gamma-Ag2WO4 (Fd-3m, #227) / HSE06 / calculated bandgap 3.4 eV [expt.: band gap 3.21 eV (powder, diffuse reflectance)]
SrCu2O2 (I41/amd) / LAK / calculated bandgap 2.2 eV [expt.: band gap 3.3 eV (tetragonal, direct)]
orthorhombic ZnAs, on the r2SCAN structure / HSE06 with spin-orbit coupling / calculated bandgap 0.9 eV [expt.: band gap 0.9 eV (diffuse reflectance)]
ZnAl2O4 spinel (Fd-3m), on the r2SCAN structure / r2SCANh / calculated bandgap 5.7 eV
BaMgF4 (Cmc21, #36) / RPBE / calculated bandgap 6.8 eV [expt.: optical gap 9.5 eV (absorption onset from transmission and excitation spectra)]
β-MgMoO4 (C2/m, #12) / PBE+D3 (remark: D3 may have made this false) / calculated bandgap 3.7 eV [expt.: band gap 4.97 eV (single crystal, optical absorption edge)]
wurtzite BeO (P63mc), on the r2SCAN structure / r2SCANh / calculated bandgap 9.5 eV [expt.: band gap 10.5 eV (wurtzite, approximate value)]
KEuPSe4 (P21/m) / HSE06+D3 / calculated bandgap 1.9 eV [expt.: band gap 1.88 eV]
B1 SmTe, 4f electrons in the valence / LDA+U / calculated bandgap 0.0 eV [expt.: band gap 0.63 eV]
Ba2YGaTe5 (Cmc21, #36), on the r2SCAN+rVV10 structure / B3LYP / calculated bandgap 1.4 eV [expt.: band gap 1.08 eV (powder, diffuse reflectance)]
C (Fd-3m) / r2SCANh / calculated bandgap 5.1 eV [expt.: band gap 5.33 eV (diamond, indirect)]
mullite-type BiMn2O5 / HSE06 / calculated bandgap 2.9 eV [expt.: band gap 1.2 eV (approximate value)]
PbCu2O2 (C2/c, #15), on the r2SCAN structure / mBJ / calculated bandgap 0.6 eV [expt.: band gap 1.7 eV (powder, optical measurement)]
delafossite CuGaO2 (R-3m, #166) / r2SCAN+D3 / calculated bandgap 1.3 eV [expt.: band gap 2.55 eV (powder, optical absorption)]
monazite LaPO4 / r2SCAN0 / calculated bandgap 8.7 eV [expt.: band gap 8.7 eV]
zinc-blende HgSe / r2SCAN0 / calculated bandgap 0.5 eV [expt.: band gap 0.0 eV (zero-gap material)]